Calculated properties

r²SCAN predicts that rhombohedral Lu2YAlO6 (space group R-3) (remark: doubtful: two programs disagree under PBEsol) has a calculated E$_g$ of 4.62 eV.
r²SCAN predicts that Bi$_2$NbTa (space group #25) ((010) biaxial strain, ε = +2%) has a V/N of 23.3 A^3/atom.
optB88-vdW gives TiLaAs$_2$ (space group #166) a DOS near E$_F$ (about ±0.2 eV) of 0.685 states/eV per atom and an avg. Fermi velocity v$_F$ of 3.301 10⁵ m/s.
r²SCAN predicts that BiCoS (space group #31) ((010) biaxial strain, ε = +2.25%) has a unit cell dimension a of 3.770 angstrom, a cell length b of 4.894 angstrom, a cell length c of 6.089 angstrom, a density of 8.867 g/cm³, an average nearest-neighbor distance of 2.410 angstrom and a shortest Co–neighbor distance in the first coordination shell of 2.320 angstrom.
Experiment gives MoCl3 (phase not stated) a formation enthalpy of -92.5 kcal/mol (298 K). mBEEF gives MoCl$_3$ (space group #167) (remark: not the ground state) an enthalpy of formation of -1.03 eV/atom.
SOGGA gives LaRu2Zn3 (space group P6/mmm) a V/N of 16.5 A^3/atom.
SevenNet-0 (machine-learned potential) predicts that ZnAgPO$_4$ (space group #82) (remark: without LO-TO splitting) has a maximum zone-center phonon frequency (no LO-TO splitting) of 953 cm^-1.
LDA gives Cu$_2$GeS$_2$Se (space group #44) ((001) biaxial strain, ε = -0.5%) a calculated E$_g$ of 0.00 eV.
r²SCAN gives Zr$_4$Se$_7$S (space group #8) a calculated E$_g$ of 0.75 eV.
r²SCAN predicts that ScAl3N4 (space group Pm) (+3% biaxial strain in the (100) plane) has a longest N–X distance (X = first-shell neighbor) of 2.174 angstrom and a strain perpendicular to the (100) plane of -3.191 %.
r²SCAN gives MoLuO$_4$Cl (space group #2) ((001) biaxial strain, ε = -1%) a longest Cl–X distance (X = first-shell neighbor) of 2.690 angstrom and a strain perpendicular to the (001) plane of 0.783 %.
Experimentally, unstrained IrMo (Pmma) has a volume of 14.64 Å³/atom (diffraction). HSE predicts that B19 IrMo (space group #51) ((001) biaxial strain, ε = -1%) has a V/N of 14.3 A^3/atom.
r2SCAN+rVV10 gives AlNb$_3$ (space group #123) a DOS near E$_F$ (about ±0.4 eV) of 0.659 states/eV per atom.
r²SCAN gives tetragonal Cs2AsBr5 (space group I4mm) a static k value of 7.0.
HSE gives Mg$_2$OS (space group #59) an enthalpy of formation of -2.13 eV/atom.
r²SCAN predicts that Ti$_2$Te (space group #194) has an enthalpy of formation of -0.34 eV/atom.
As measured, unstrained YPtSb (F-43m) has a band gap of 0.16 eV (high-temperature resistivity). GGA-PBEsol predicts that YPtSb (space group F-43m) (-1.5% uniaxial strain along [111]) has a calculated direct band gap of 0.316 eV.
MVS predicts that HfBa$_6$O$_8$ (space group #225) has a calculated E$_g$ of 3.07 eV.
When unstrained NbS2 (P63/mmc) is measured, the band gap is 0 eV (a metal, no gap). HSE06+D3(BJ) predicts that 3R-NbS$_2$ (space group #160) (shear strain of +2.25% between the [11$\bar{2}$0] and [1$\bar{1}$00] directions) has a calculated E$_g$ of 0.00 eV.
r²SCAN predicts that AgPtMg$_2$ (space group #225) has a calculated E$_g$ of 0.00 eV.
GGA-PBEsol gives AgLi$_4$Br$_5$ (space group #160) a V/N of 25.4 A^3/atom.
LDA predicts that CdPb$_4$S$_4$Se (space group #160) has a calculated direct band gap of 0.239 eV.
HSE predicts that MoBa$_3$O$_6$ (space group #12) has an enthalpy of formation of -2.63 eV/atom.
r2SCAN+D3(BJ)-ATM gives Al$_2$In$_2$AsSb$_3$ (space group #25) (lattice fixed to that of In$_2$Ga$_2$AsSb$_3$) a calculated direct band gap of 0.814 eV.